First-principles data

r2SCAN+D3(BJ)-ATM run on InZr3 (P6_3/mmc, hexagonal) finished: ΔEf = -0.29 eV/atom
DFT (PBEsol) run on Sn2AsTe (R-3m, rhombohedral) finished: compression modulus = 59 GPa
WC run on germanium disulphide (Fdd2, orthorhombic), Bi_Ge (site 1 of 2), 1-in-12 replacement (remark: doubtful: it includes the strain energy of another functional's geometry) finished: substitution energy E_sub = 1.45 eV
WC run on L21 AlNi2Hf, neutral Al_Ni, 32-atom cell, μi = μi(pure element) (remark: doubtful: it includes the strain energy of another functional's geometry) finished: defect formation enthalpy ΔHf = 0.96 eV
DFT (PBEsol) run on FeSr4SbO8 (Cmmm, orthorhombic), As_O (next to 1 Fe), 1-in-16 replacement (remark: not the ground state) finished: total magnetization of the cell = 9 μ_B, maximum atom-resolved spin moment = 3.744 μ_B
DFT (PBEsol) run on Y2S2Se (Immm, orthorhombic) finished: VRH shear modulus G = 26.13 GPa, Hill-averaged Young's modulus = 67.49 GPa, Poisson's ratio (Voigt–Reuss–Hill average) = 0.292, isotropic aggregate VP = 4.719 km/s, isotropic aggregate VS = 2.559 km/s
DFT (PBEsol) run on GaMg2PN4 (Pmn2_1, orthorhombic) finished: VRH shear modulus G = 82.48 GPa, Hill-averaged Young's modulus = 211.9 GPa, Poisson's ratio (Voigt–Reuss–Hill average) = 0.284, isotropic aggregate VP = 8.412 km/s, isotropic aggregate VS = 4.616 km/s, ΘD (elastic) = 688.7 K
r2SCAN meta-GGA run on CaNi4Ga8 (C2/m) finished: unit cell dimension a = 9.925 Å, unit-cell edge length b = 8.503 Å, cell length c = 5.118 Å
TM run on Sr5S4Se (C2/m, monoclinic) finished: mh* (harmonic average over directions) = 0.541 mₑ
PBEsol+U run on MgTb (Pm-3m) finished: electronic DOS in a window of about ±0.4 eV centered on the Fermi energy = 2.629 states/eV per atom, spin polarization near EF = -64.98 %, maximum atom-resolved spin moment = 6.075 μ_B [experimental value: ordered moment = 7.34 μB (for Tb, 4.2 K, neutron diffraction)]
optPBE-vdW run on Ir2Co (C2/m), (001) surface, 12.0 Å film finished: WF = 5.44 eV
SevenNet-0 (machine-learned potential) run on ScIrO4 (P21/c) finished: V/N = 11.5 Å^3/atom
DFT (PBEsol) run on Cd6Se5Te (Pm, monoclinic), P_Se (site 3 of 5), 1-in-10 replacement (remark: doubtful) finished: total magnetization of the cell = 0.336 μ_B, maximum atom-resolved spin moment = 0.066 μ_B
r2SCAN+D3(BJ)-ATM+SOC run on HfZr2Cu (P4/mmm), (110) surface, 6.7 Å film finished: WF = 3.84 eV
HSEsol run on CaBaF2 (10-10) surface (R-3m, rhombohedral), 3.8 Å thick film finished: WF = 2.42 eV
DFT (PBEsol) run on TlYGeBr6 (P312, trigonal) finished: elastic stiffness constant C13 = 11.80 GPa, elastic stiffness constant C33 = 13.82 GPa, elastic stiffness constant C44 = 7.14 GPa, Poisson's ratio (Voigt–Reuss–Hill average) = 0.340, isotropic aggregate VP = 2.279 km/s, isotropic aggregate VS = 1.122 km/s